Experimentally, unstrained PbS0.5Se0.5 (alloy, Fm-3m) has a band gap of 0.33 eV (300 K). According to DFT-HSE06, ordered PbS0.5Se0.5 (P4/mmm) (+2.4% biaxial strain in the (110) plane, other dimensions held) has a calculated minimum direct energy gap of 0.665 eV.